PET-OMAD-S (machine-learned potential) gives IrAgCu2 (P3m1) (remark: without LO-TO splitting) a highest phonon wavenumber at q = 0 (without LO–TO splitting) of 245 cm^-1.
PBEsol gives SrMg2As2 (P-3m1) (remark: without LO-TO splitting) a highest phonon wavenumber at q = 0 (without LO–TO splitting) of 267 cm^-1.
r2SCAN+D3(BJ) predicts that cubic aluminum arsenide (under biaxial strain of +1.5% in the (110) plane) (remark: without LO-TO splitting) has a highest phonon wavenumber at q = 0 (without LO–TO splitting) of 358 cm^-1. In the lab, unstrained AlAs (zinc blende, F-43m) shows a highest zone-centre phonon of 363 cm⁻¹ (Raman).
PBE predicts that rock-salt calcium selenide (Fm-3m) (P = 4 GPa) (remark: without LO-TO splitting) has a highest phonon wavenumber at q = 0 (without LO–TO splitting) of 200 cm^-1. When CaSe (Fm-3m) at ambient pressure is measured, the highest zone-centre phonon is 168 cm⁻¹ (single crystal, infrared reflection).
r2SCAN predicts that Nb2Hf2C3 (I4/mmm) (remark: without LO-TO splitting) has a highest phonon wavenumber at q = 0 (without LO–TO splitting) of 702 cm^-1.
PET-OMat-S (machine-learned potential) gives RuCuAl (I4mm) (remark: without LO-TO splitting) a highest phonon wavenumber at q = 0 (without LO–TO splitting) of 295 cm^-1.
PBEsol predicts that LiScS2 (R-3m) (P = 4 GPa) (remark: without LO-TO splitting) has a highest phonon wavenumber at q = 0 (without LO–TO splitting) of 383 cm^-1.
PBEsol gives hawleyite (cadmium sulfide) (remark: without LO-TO splitting) a highest phonon wavenumber at q = 0 (without LO–TO splitting) of 235 cm^-1. Measurements on CdS (F-43m) find a highest zone-centre phonon of 246 cm⁻¹ (film, 4.1 nm, 100 K, in situ resonant Raman).